{"formula": "rhombohedral Y2CaO", "sg": "R-3m", "xc": "DFT (r2SCAN)", "shear modulus [GPa]": 29, "Young's modulus [GPa]": 74}
{"formula": "rhombohedral Hf4CN3", "sg": "R-3m", "xc": "DFT (r2SCAN)", "shear modulus [GPa]": 182, "Young's modulus [GPa]": 445}
{"formula": "cubic InCo3N", "sg": "Pm-3m", "xc": "DFT (r2SCAN)", "shear modulus [GPa]": 106, "Young's modulus [GPa]": 272}
{"formula": "ScRe2O6", "sg": "P21/c", "xc": "r2SCAN+rVV10", "shear modulus [GPa]": 120, "Young's modulus [GPa]": 310}
{"formula": "MnFe3Al2", "sg": "Cmmm", "xc": "DFT (r2SCAN)", "shear modulus [GPa]": 66, "Young's modulus [GPa]": 170}
{"formula": "monoclinic Cr2Hf2C3", "sg": "C2/m", "xc": "DFT (r2SCAN)", "shear modulus [GPa]": 146, "Young's modulus [GPa]": 349}
{"formula": "trigonal HfNiBr6", "sg": "P-31c", "xc": "r2SCAN+rVV10", "shear modulus [GPa]": 11, "Young's modulus [GPa]": 28}
{"formula": "tetragonal NiTiMg", "sg": "P4/nmm", "xc": "DFT (r2SCAN)", "shear modulus [GPa]": 43, "Young's modulus [GPa]": 110}
{"formula": "orthorhombic palladium diselenide", "xc": "r2SCAN+rVV10", "shear modulus [GPa]": 22, "Young's modulus [GPa]": 58}
{"formula": "PtAu", "sg": "P4/nmm", "xc": "DFT (r2SCAN)", "shear modulus [GPa]": 38, "Young's modulus [GPa]": 108}
{"formula": "TbNiGe2", "sg": "Cmcm", "xc": "DFT (PBEsol)", "shear modulus [GPa]": 49, "Young's modulus [GPa]": 128}
{"formula": "Cs12FeIr3F28", "sg": "Immm", "xc": "DFT (r2SCAN)", "shear modulus [GPa]": 9, "Young's modulus [GPa]": 23}
{"formula": "rhombohedral Au6Cu7", "sg": "R-3m", "xc": "DFT (r2SCAN)", "shear modulus [GPa]": 25, "Young's modulus [GPa]": 71}
{"formula": "hexagonal RuZrSi", "sg": "P-62m", "xc": "DFT (r2SCAN)", "shear modulus [GPa]": 108, "Young's modulus [GPa]": 276}
{"formula": "orthorhombic FeTaB", "sg": "Pnma", "xc": "DFT (r2SCAN)", "shear modulus [GPa]": 187, "Young's modulus [GPa]": 455}
{"formula": "orthorhombic PtLaSr", "sg": "Pmmn", "xc": "r2SCAN+rVV10", "shear modulus [GPa]": 14, "Young's modulus [GPa]": 36}
{"formula": "ErCu6Al6", "sg": "Immm", "xc": "DFT (r2SCAN)", "shear modulus [GPa]": 85, "Young's modulus [GPa]": 209}
{"formula": "orthorhombic HgGeSe", "sg": "Imm2", "xc": "r2SCAN+rVV10", "shear modulus [GPa]": 12, "Young's modulus [GPa]": 34}
{"formula": "cubic GaNi2O4", "sg": "Fd-3m", "xc": "DFT (r2SCAN)", "shear modulus [GPa]": 53, "Young's modulus [GPa]": 148}
{"formula": "cubic Hf3Sr24SiO32", "sg": "Pm-3m", "xc": "DFT (r2SCAN)", "shear modulus [GPa]": 60, "Young's modulus [GPa]": 148}
{"formula": "orthorhombic Ti2ZrGe", "sg": "Cmcm", "xc": "r2SCAN+rVV10", "shear modulus [GPa]": 74, "Young's modulus [GPa]": 186}
{"formula": "ZrNiAl-type AlPdGd", "xc": "DFT (r2SCAN)", "shear modulus [GPa]": 35, "Young's modulus [GPa]": 94}
{"formula": "orthorhombic-I hafnium oxide", "sg": "Pbca", "experiment": "HfO2 (P21/c): shear modulus 109.2 GPa (powder, sonic resonance at room temperature); HfO2 (phase not stated): Young's modulus 220 GPa", "xc": "DFT (r2SCAN)", "shear modulus [GPa]": 124, "Young's modulus [GPa]": 317}
{"formula": "Ti4PdZn", "sg": "P4/mmm", "xc": "DFT (r2SCAN)", "shear modulus [GPa]": 59, "Young's modulus [GPa]": 155}
{"formula": "tetragonal Lu3S4", "sg": "I4/mmm", "xc": "DFT (r2SCAN)", "shear modulus [GPa]": 57, "Young's modulus [GPa]": 140}
{"formula": "orthorhombic SnAuY2", "sg": "Amm2", "xc": "DFT (r2SCAN)", "shear modulus [GPa]": 42, "Young's modulus [GPa]": 108}
{"formula": "orthorhombic Mn2EuB6", "sg": "Immm", "xc": "DFT (r2SCAN)", "shear modulus [GPa]": 171, "Young's modulus [GPa]": 392}
{"formula": "cubic Pb3La4", "sg": "I-43d", "xc": "DFT (r2SCAN)", "shear modulus [GPa]": 27, "Young's modulus [GPa]": 68}
{"formula": "trigonal V2Mg4O9", "sg": "P-3c1", "xc": "DFT (r2SCAN)", "shear modulus [GPa]": 71, "Young's modulus [GPa]": 188}
{"formula": "rhombohedral SnPt6La2", "sg": "R-3m", "case": "treated as non-magnetic", "xc": "DFT (r2SCAN)", "shear modulus [GPa]": 45, "Young's modulus [GPa]": 123}
{"formula": "orthorhombic molybdenum monoboride", "experiment": "MoB (α, I41/amd): Young's modulus 345 GPa (298 K)", "xc": "DFT (r2SCAN)", "shear modulus [GPa]": 207, "Young's modulus [GPa]": 512}
{"formula": "tetragonal magnesium indium telluride", "sg": "I-4", "xc": "r2SCAN+rVV10", "shear modulus [GPa]": 14, "Young's modulus [GPa]": 37}